Calculated properties

At the r2SCAN+rVV10 level, K8SnSb4 (Fd-3m, no. 227) shows a pressure coefficient of the band gap dE_g/dP of 31.2 meV/GPa, a calculated band-gap deformation potential dE_g/d ln V of -0.48 eV, a calculated direct-gap volume deformation potential a_V of -0.38 eV and a bulk modulus of 15.5 GPa.

According to r2SCAN+rVV10, C12H14CaN8 (P21/c, no. 14) has a pressure coefficient of the band gap dE_g/dP of 29.8 meV/GPa, a calculated band-gap deformation potential dE_g/d ln V of -0.50 eV, a calculated direct-gap volume deformation potential a_V of -0.36 eV and a bulk modulus of 16.9 GPa.

At the r²SCAN level, ZnO (P3m1, no. 156) shows a pressure coefficient of the band gap dE_g/dP of 9.8 meV/GPa, a calculated band-gap deformation potential dE_g/d ln V of -1.47 eV, a calculated direct-gap volume deformation potential a_V of -1.47 eV and a bulk modulus of 150 GPa. Measurements on ZnO (hexagonal, P63mc) find a bulk modulus of 143 GPa (293 K, polycrystal average from single-crystal data). Measurements on ZnO (wurtzite, P63mc) find a pressure slope of the gap of 25 meV/GPa (direct gap).

According to r²SCAN, TeSO4 (Ima2) has a pressure coefficient of the band gap dE_g/dP of 0.9 meV/GPa, a calculated band-gap deformation potential dE_g/d ln V of -0.03 eV, a calculated direct-gap volume deformation potential a_V of 0.05 eV and a bulk modulus of 29.4 GPa.

According to r²SCAN, Al2O3 (C2/m, no. 12) has a pressure coefficient of the band gap dE_g/dP of 46.6 meV/GPa, a calculated band-gap deformation potential dE_g/d ln V of -10.0 eV and a bulk modulus of 215 GPa. Experimentally, Al2O3 (R-3c) has a bulk modulus of 255 GPa.

At the r²SCAN level, SrSnF6 (P312, no. 149) shows a pressure coefficient of the band gap dE_g/dP of 41.6 meV/GPa, a calculated band-gap deformation potential dE_g/d ln V of -0.93 eV, a calculated direct-gap volume deformation potential a_V of -1.00 eV and a bulk modulus of 22.4 GPa.

According to r²SCAN, CuIn5S8 (C2, no. 5) has a pressure coefficient of the band gap dE_g/dP of 34.6 meV/GPa, a calculated band-gap deformation potential dE_g/d ln V of -1.23 eV, a calculated direct-gap volume deformation potential a_V of -1.19 eV and a bulk modulus of 35.4 GPa. When CuIn5S8 (spinel, Fd-3m) is measured, the pressure slope of the gap is 61 meV/GPa (298 K, indirect gap, optical absorption).

According to r2SCAN+rVV10, α-BiI has a pressure coefficient of the band gap dE_g/dP of -137 meV/GPa, a calculated band-gap deformation potential dE_g/d ln V of 1.96 eV, a calculated direct-gap volume deformation potential a_V of 2.06 eV and a bulk modulus of 14.4 GPa.

At the r2SCAN+rVV10 level, C4H12N6O3 (P-1, no. 2) shows a pressure coefficient of the band gap dE_g/dP of -135 meV/GPa, a calculated band-gap deformation potential dE_g/d ln V of 1.92 eV, a calculated direct-gap volume deformation potential a_V of 1.89 eV and a bulk modulus of 14.2 GPa.

At the r2SCAN+U level, Ba3FeO5 (Pnma, no. 62) shows a pressure coefficient of the band gap dE_g/dP of -32.7 meV/GPa, a calculated band-gap deformation potential dE_g/d ln V of 2.13 eV, a calculated direct-gap volume deformation potential a_V of 1.98 eV, a slope of ln(magnetic moment) vs. ln(volume) of 0.04 and a bulk modulus of 65.0 GPa.

According to r2SCAN+rVV10, SrCa2Se3 (P-3m1) has a pressure coefficient of the band gap dE_g/dP of -45.2 meV/GPa, a calculated band-gap deformation potential dE_g/d ln V of 2.32 eV, a calculated direct-gap volume deformation potential a_V of 1.57 eV and a bulk modulus of 51.3 GPa.

At the r²SCAN level, LaCuF6 (R-3m) shows a pressure coefficient of the band gap dE_g/dP of 6.9 meV/GPa, a calculated band-gap deformation potential dE_g/d ln V of -0.78 eV, a calculated direct-gap volume deformation potential a_V of -0.78 eV, a slope of ln(magnetic moment) vs. ln(volume) of 0.06 and a bulk modulus of 114 GPa.

At the r2SCAN+rVV10 level, YScSe3 (C2/m, no. 12) shows a pressure coefficient of the band gap dE_g/dP of -71.2 meV/GPa, a calculated band-gap deformation potential dE_g/d ln V of 3.61 eV, a calculated direct-gap volume deformation potential a_V of 1.18 eV and a bulk modulus of 50.7 GPa.

According to r2SCAN+U, Lu3Ni5O12 (Ia-3d, no. 230) has a pressure coefficient of the band gap dE_g/dP of 1.6 meV/GPa, a calculated band-gap deformation potential dE_g/d ln V of -0.27 eV, a calculated direct-gap volume deformation potential a_V of -0.62 eV, a slope of ln(magnetic moment) vs. ln(volume) of 0.51 and a bulk modulus of 174 GPa.

At the r²SCAN level, SrSnGeO5 (C2/c, no. 15) shows a pressure coefficient of the band gap dE_g/dP of 70.3 meV/GPa, a calculated band-gap deformation potential dE_g/d ln V of -7.89 eV, a calculated direct-gap volume deformation potential a_V of -7.78 eV and a bulk modulus of 112 GPa.

At the r²SCAN level, NaErO2 (R-3m, no. 166) (remark: 4f levels left out) shows a pressure coefficient of the band gap dE_g/dP of 87.8 meV/GPa, a calculated band-gap deformation potential dE_g/d ln V of -7.94 eV, a calculated direct-gap volume deformation potential a_V of -7.94 eV and a bulk modulus of 90.5 GPa.

According to r2SCAN+rVV10, AuScTe2 (P-421m, no. 113) has a pressure coefficient of the band gap dE_g/dP of -23.6 meV/GPa, a calculated band-gap deformation potential dE_g/d ln V of 1.36 eV, a calculated direct-gap volume deformation potential a_V of 1.33 eV and a bulk modulus of 57.9 GPa.

At the r²SCAN level, BaMnP2S8 (P-3, no. 147) shows a pressure coefficient of the band gap dE_g/dP of -3.3 meV/GPa, a calculated band-gap deformation potential dE_g/d ln V of 0.11 eV, a calculated direct-gap volume deformation potential a_V of -0.60 eV, a slope of ln(magnetic moment) vs. ln(volume) of 0.68 and a bulk modulus of 34.7 GPa.

According to r2SCAN+rVV10, Ga(NH3)F3 (Aem2, no. 39) has a pressure coefficient of the band gap dE_g/dP of 54.5 meV/GPa, a calculated band-gap deformation potential dE_g/d ln V of -2.92 eV, a calculated direct-gap volume deformation potential a_V of -2.56 eV and a bulk modulus of 53.7 GPa.

According to r2SCAN+rVV10, AuGa5Te8 (C2, no. 5) has a pressure coefficient of the band gap dE_g/dP of 12.3 meV/GPa, a calculated band-gap deformation potential dE_g/d ln V of -0.46 eV, a calculated direct-gap volume deformation potential a_V of -0.46 eV and a bulk modulus of 37.2 GPa.

At the r2SCAN+U level, monoclinic Li2Fe(SO4)2 shows a pressure coefficient of the band gap dE_g/dP of 8.0 meV/GPa, a calculated band-gap deformation potential dE_g/d ln V of -0.39 eV, a calculated direct-gap volume deformation potential a_V of -0.31 eV, a slope of ln(magnetic moment) vs. ln(volume) of 0.00 and a bulk modulus of 48.4 GPa.

At the r2SCAN+rVV10 level, C16H12Cl2HgN4O2 (P-1, no. 2) shows a pressure coefficient of the band gap dE_g/dP of -360 meV/GPa, a calculated band-gap deformation potential dE_g/d ln V of 4.35 eV, a calculated direct-gap volume deformation potential a_V of 2.06 eV and a bulk modulus of 12.1 GPa.

At the r²SCAN level, Nb2FeRuAs2 (Pm, no. 6) shows a pressure coefficient of the band gap dE_g/dP of -4.6 meV/GPa, a calculated band-gap deformation potential dE_g/d ln V of 0.92 eV, a calculated direct-gap volume deformation potential a_V of 0.92 eV and a bulk modulus of 199 GPa.

At the r²SCAN level, Rb2BeO2 (C2/m, no. 12) shows a pressure coefficient of the band gap dE_g/dP of 148 meV/GPa, a calculated band-gap deformation potential dE_g/d ln V of -3.58 eV, a calculated direct-gap volume deformation potential a_V of -3.88 eV and a bulk modulus of 24.3 GPa.